{"formula": "rhombohedral ordered CGe₀.₅Si₀.₅", "sg": "R3m, rhombohedral", "xc": "rev-vdW-DF2", "mean atomic volume [Å³/atom]": 12.1}
{"formula": "orthorhombic Ge₂Te₂Se", "sg": "Cmc2₁, orthorhombic", "xc": "SG4", "mean atomic volume [Å³/atom]": 24.7}
{"formula": "Ba2Pt4GeSb3", "sg": "P-4m2", "case": "+0.8% biaxial strain in the (110) plane", "xc": "MACE-MPA-0 (machine-learned potential)", "mean atomic volume [Å³/atom]": 24.1}
{"formula": "B19 TiPt", "sg": "Pmma, orthorhombic", "case": "(100) in-plane biaxial strain of +1%", "xc": "DFT-r2SCAN", "mean atomic volume [Å³/atom]": 15.6, "measured": "unstrained TiPt (Pm-3m): volume 16.26 Å³/atom (diffraction)"}
{"formula": "NiCo3Si8", "sg": "Cmmm", "case": "-1.6% biaxial strain in the (001) plane", "xc": "GFN1-xTB (tight binding)", "mean atomic volume [Å³/atom]": 13.7}
{"formula": "triclinic C₁₃H₁₆Ru", "sg": "P1̄, triclinic", "case": "at 6 GPa", "xc": "r2SCAN+D3(BJ)", "mean atomic volume [Å³/atom]": 6.7, "measured": "C13H16Ru (P-1) at ambient pressure: volume 8.54 Å³/atom (100 K, diffraction)"}
{"formula": "triclinic C₂₄H₁₀F₂₄N₁₀Rh₂", "sg": "P1̄, triclinic", "case": "at 0.5 GPa", "xc": "SevenNet-l3i5+D3(BJ) (machine-learned potential)", "mean atomic volume [Å³/atom]": 11.8, "measured": "C24H10F24N10Rh2 (P-1) at ambient pressure: volume 12.58 Å³/atom (100 K, diffraction)"}
{"formula": "monoclinic NbSn₃S₅Se₃", "sg": "Cm, monoclinic", "case": "at 1 GPa", "xc": "PET-MAD-S 1.6 (machine-learned potential)", "mean atomic volume [Å³/atom]": 24.3}
{"formula": "orthorhombic C₆H₂Br₂N₂O", "sg": "P2₁2₁2₁, orthorhombic", "case": "at 2 GPa", "xc": "PET-OMat-S+D3(BJ) (machine-learned potential)", "mean atomic volume [Å³/atom]": 12.5, "measured": "C6H2Br2N2O (P212121) at ambient pressure: volume 13.87 Å³/atom (200 K, diffraction)"}
{"formula": "hexagonal Mg₃Y₃CuSi₂", "sg": "P6̄2m, hexagonal", "xc": "DFT (LDA)", "mean atomic volume [Å³/atom]": 20.0}
{"formula": "tetragonal YAu₂Ga₂", "sg": "P4/nmm, tetragonal", "xc": "DFT-PBEsol", "mean atomic volume [Å³/atom]": 19.2}
{"formula": "rhombohedral Mg₂LaBiO₆", "sg": "R3, rhombohedral", "case": "ordered, space group R3, 25% unlike pairs", "xc": "DFT-PBEsol", "mean atomic volume [Å³/atom]": 12.6}